Simulation summary

DFT-HSE06 gives Se5S (space group C2, no. 5) a computed energy gap of 1.75 eV.
DFT-r2SCAN predicts that T2-MgAl2C2 (space group P-3m1) has a volume per atom of 11.4 Å³ per atom. When MgAl2C2 (P-3m1) is measured, the volume is 11.49 Å³/atom (298 K, diffraction).
SCAN predicts that Sc3O (space group P-3m1, no. 164) has an E_form of -1.56 eV atom⁻¹.
r2SCAN+rVV10 predicts that TcTe7S4O27Cl (space group P1, no. 1) (remark: the magnetic order is undecided) has a magnetization M of 0.10 μB per atom.